Computed values

crystal, symmetry, case, theory, cell volume per atom [Å^3/atom], experiment
MgSiO₃, No. 8, at 5 gigapascals, rigid-ion Morse (force field), 9.7, MgSiO3 (Pbca) at ambient pressure: volume = 10.43 Å³/atom (diffraction)
Ba2BiSbS6, C2/m, -, SevenNet-0 (machine-learned potential), 27.6, -
Pb₂SeTe, No. 12, -, rev-vdW-DF2, 31.4, -
TiTa₂NbC₄, No. 160, -1% equibiaxial strain in (0001), PBEsol, 10.6, -